{"compound": "Rb₂TiWN₄", "space_group": "I4̄, tetragonal", "system": "using the K₂TiWN₄ cell parameters", "method": "PBEsol", "computed smallest direct gap [eV]": 2.040}
{"compound": "La2GeBr2", "space_group": "P-3m1", "method": "PBEsol+D3(BJ)", "remark": "doubtful", "hole mass (harmonic mean over directions) [m_e]": 0.838}
{"compound": "Ir2Ni", "space_group": "C2/m", "method": "r2SCAN", "density of states within about 0.2 eV of the Fermi level [states/eV per atom]": 1.051, "spin polarisation near the Fermi level [%]": -20.61, "largest spin moment on one atom [μB]": 0.710}
{"compound": "Ga₂AlTe₄", "space_group": "C2, monoclinic", "method": "WC", "remark": "doubtful: the cells may differ in a second way, such as a distortion that only some of them made, so their differences needn't come from the stated change", "density of states within about 0.4 eV of the Fermi level [states/eV per atom]": 0.452}
{"compound": "Ga4SiC4", "space_group": "P63mc", "system": "+1.5% biaxial strain in the (0001) plane", "method": "GLLB-SC", "mean electron effective mass [electron masses]": 0.27}
{"compound": "ordered Ge₀.₅Si₀.₅O₂", "space_group": "Fdd2, orthorhombic", "system": "+1.5% [001] uniaxial strain", "method": "GLLB-SC", "mean electron effective mass [electron masses]": 0.55}
{"compound": "Al₃In₂P₂Sb₃", "space_group": "Cm, monoclinic", "method": "r2SCAN", "computed smallest direct gap [eV]": 1.200}
{"compound": "Co6PtGe4", "space_group": "P3m1", "method": "r2SCAN", "density of states within about 0.4 eV of the Fermi level [states/eV per atom]": 0.659, "spin polarisation near the Fermi level [%]": -39.73, "largest spin moment on one atom [μB]": 1.917}
{"compound": "Au₂CdPbS₃Te", "space_group": "Cm, monoclinic", "system": "using the Ag₂CdPbS₃Te cell parameters", "method": "PET-OMat-S (machine-learned potential)", "remark": "doubtful: a control may not isolate what it is meant to, or may not be quite as described", "bulk modulus [GPa]": 27}
{"compound": "Ca4S3", "space_group": "R-3m", "method": "r2SCAN", "elastic constant C33 [GPa]": 91.85, "elastic constant C44 [GPa]": 23.01, "Poisson's ratio (Hill average)": 0.246, "longitudinal speed of sound in a polycrystal [km/s]": 6.012, "transverse speed of sound in a polycrystal [km/s]": 3.489, "elastic Debye temperature [K]": 388.8}
{"compound": "Mn₄Co₂GaSi", "space_group": "P4̄m2, tetragonal", "method": "PET-OMat-S (machine-learned potential)", "volume [Å³ per atom]": 11.5}
{"compound": "purple plague (AuAl₂)", "space_group": "Fm3̄m, cubic", "system": "-2% [110] uniaxial strain", "method": "PBEsol", "computed band gap [eV]": 0.00, "observed": "unstrained AuAl2 (Fm-3m): band gap = 0 eV (a metal, no gap)"}
{"compound": "γ-MnS", "space_group": "P63mc", "system": "spins up-up-down-down", "method": "PBEsol", "remark": "doubtful: the gap is so narrow that the bands may be crossed or inverted", "computed band gap [eV]": 0.11}
{"compound": "ZrFe₂Ge", "space_group": "Fm3̄m, cubic", "method": "PBEsol+DMFT", "largest lasting moment of a d shell in the paramagnet [μB]": 0.112, "largest instantaneous moment of a d shell [μB]": 1.666}
{"compound": "pyrochlore Sc₂Si₂O₇", "method": "PBEsol", "hole mass (harmonic mean over directions) [m_e]": 1.370}
{"compound": "CaAg₂Se₄", "space_group": "I4₁/a, tetragonal", "system": "pressure: 4 GPa", "method": "r2SCAN", "volume [Å³ per atom]": 22.1}
{"compound": "A15 V₃Si", "system": "+0.75% [111] uniaxial strain", "method": "vdW-DF2", "density of states within about 0.2 eV of the Fermi level [states/eV per atom]": 1.640, "energy relative to the unstrained cell [meV/atom]": 0.218, "uniaxial stress, positive in tension [GPa]": 0.976}
{"compound": "Sr₂S₃", "space_group": "P1̄, triclinic", "method": "PBEsol", "formation energy [eV per atom]": -1.66}
{"compound": "MgZn₅Se₂Te₄", "space_group": "P3m1, trigonal", "method": "r2SCAN", "formation energy [eV per atom]": -0.70}
{"compound": "ZrIrAl", "space_group": "P6̄2m, hexagonal", "method": "PET-MAD-S 1.6 (machine-learned potential)", "formation energy [eV per atom]": -1.01}
{"compound": "TiNb₂Mo₉", "space_group": "Immm, orthorhombic", "method": "SevenNet-l3i5 (machine-learned potential)", "shear modulus (Hill average) [GPa]": 40.39, "Young's modulus (Hill average) [GPa]": 114.2, "Poisson's ratio (Hill average)": 0.414, "longitudinal speed of sound in a polycrystal [km/s]": 5.421, "transverse speed of sound in a polycrystal [km/s]": 2.077, "elastic Debye temperature [K]": 277.1}
{"compound": "TiNbCo2Si4", "space_group": "P-4m2", "method": "PBEsol", "formation energy [eV per atom]": -0.49}
{"compound": "Ba2In6Cd", "space_group": "P-3m1", "method": "r2SCAN", "density of states within about 0.2 eV of the Fermi level [states/eV per atom]": 0.491}
{"compound": "CoNi₄Al₅", "space_group": "P3m1, trigonal", "system": "-3.6% biaxial strain parallel to (0001)", "method": "MN15-L", "net magnetic moment [μB per atom]": 0.26}
{"compound": "CF₅NS₂", "space_group": "P1̄, triclinic", "system": "pressure: 3 GPa", "method": "HSE06+D3", "longest distance from F to its first shell of neighbours [Å]": 1.583, "change in volume [%]": -16.89}
{"compound": "WAlO₄", "space_group": "Pmmm, orthorhombic", "method": "PET-MAD-S 1.6 (machine-learned potential)", "volume [Å³ per atom]": 10.2, "observed": "WAlO4 (C2/m): volume = 9.78 Å³/atom (diffraction)"}
{"compound": "BiCrI6", "space_group": "C2", "method": "rVV10", "volume [Å³ per atom]": 39.2}
{"compound": "C₆H₈N₃S₅Re", "space_group": "P1̄, triclinic", "method": "LDA", "mean electron effective mass [electron masses]": 2.10}
{"compound": "Ca4Cd2As2BiSb", "space_group": "Cm", "method": "r2SCAN", "volume [Å³ per atom]": 28.4}
{"compound": "C₁₀H₆N₂O₄", "space_group": "P1̄, triclinic", "system": "pressure: 1.5 GPa", "method": "DD-RSH-CAM", "computed band gap [eV]": 3.81}
{"compound": "Ru₂Pt₂Ni₅", "space_group": "C2/m, monoclinic", "method": "PBEsol", "density of states within about 0.2 eV of the Fermi level [states/eV per atom]": 1.664, "spin polarisation near the Fermi level [%]": -11.60, "largest spin moment on one atom [μB]": 0.355}
{"compound": "KTlCdSiS₄", "space_group": "I222, orthorhombic", "method": "PBEsol", "formation energy [eV per atom]": -0.78}